Simulation summary

Crystal & Symmetry & System & Theory & Calculated bandgap [eV] & experiment \\
\hline
RhCu₂Al₄ & R3̄m, No. 166 & - & GGA-PBEsol & 0.00 & - \\
Na₂GeCl₄ & Cmmm, No. 65 & - & GGA-PBEsol & 3.02 & - \\
Sc₂InAlN₄ & C2/m, No. 12 & - & GW (G0W0@r²SCAN) & 2.79 & - \\
Ag₆AsPS₈ & Pm, No. 6 & - & HSE06 hybrid DFT & 1.83 & - \\
YTiP2 & R-3m & - & DFT-LDA & 0.00 & - \\
BaMg₂O₃ & Immm, No. 71 & -2.25% (010) biaxial strain, out-of-plane dimension fixed & HSEsol & 4.59 & - \\
LiScTe₂ & P3̄m1, No. 164 & - & r2SCAN meta-GGA & 0.81 & - \\
HfPtNiAl & F4̄3m, No. 216 & - & HSE06 hybrid DFT & 0.00 & - \\
ordered Cs₀.₅K₁.₅Te & P4̄m2, No. 115 & keeping the CsK₃Se₂ lattice & DFT-LDA & 1.87 & - \\
CsLiSnF₆ & P312, No. 149 & - & HSE06 hybrid DFT & 7.79 & - \\
Ti₂V₂CN₃ & Cmmm, No. 65 & - & optPBE-vdW & 0.00 & - \\
CdMgSSe & R3m, No. 160 & (0001) plane strained biaxially by -0.75% & r²SCAN+rVV10+SOC & 1.55 & - \\
ZrFe₄Au & F4̄3m, No. 216 & -1.5% (001) biaxial strain, out-of-plane dimension fixed & r²SCAN+rVV10 & 0.00 & - \\
ordered ZrSi₀.₇₅Ge₁.₂₅ & Cm, No. 8 & - & HSE06 hybrid DFT & 0.00 & - \\
ZnCd₂Al₂S₆ & P1, No. 1 & - & HISS & 3.80 & - \\
Ba₃SrBi₂In₂S₁₀ & Cm, No. 8 & - & DD-r²SCANH+SOC & 2.41 & - \\
SrSc₂O₄ & Fd3̄m, No. 227 & - & HSE06 hybrid DFT & 5.31 & - \\
SnPbCd2SeTe3 & Pm & - & DFT-LDA & 0.44 & - \\
GeS₂ & P2₁, No. 4 & - & HSE06 hybrid DFT & 2.97 & GeS2 (phase not stated): band gap 3.4 eV \\
FeCo₂Ga & Fm3̄m, No. 225 & - & HISS & 0.00 & band gap 0 eV (metallic, no gap) \\
Ba₄RhAsBrCl & P2/m, No. 10 & uniaxially strained by +2% along [010] & LDA (VWN) & 0.87 & - \\
TaPtGa & F-43m & +2% uniaxial strain along [110], other dimensions held & DD-RSH-CAM & 1.04 & - \\
AlO & Immm, No. 71 & - & MS-PBEl & 2.38 & - \\
CsRbNa₂Se₂ & P4mm, No. 99 & - & GGA-PBEsol & 1.97 & - \\
Li₂SnGeSe₃S & Cm, No. 8 & (100) plane strained biaxially by -0.8% & HSE06 hybrid DFT & 2.23 & - \\
HgSnS & Pmn2₁, No. 31 & - & HSE06 hybrid DFT & 0.46 & - \\
BeAg₂SnS₄ & I4̄, No. 82 & - & optB88-vdW & 0.85 & - \\
KYIn₂I₆ & R3, No. 146 & - & HSE06 hybrid DFT & 3.35 & - \\
ordered BeTe₀.₅Se₀.₅ & Cmmm, No. 65 & - & GW (G0W0@HSE06) & 3.68 & - \\
TiVSi & P4/nmm, No. 129 & uniaxial ε_[100] = +2%, ε⊥ = 0 & HSEsol & 0.00 & - \\
MgHgPb₂P₄ & I4̄, No. 82 & - & vdW-DF3-opt1 & 0.00 & - \\
ordered In₀.₂Al₀.₈P & Imm2, No. 44 & under +2.25% shear between [100] and [001] & r²SCANh & 2.21 & - \\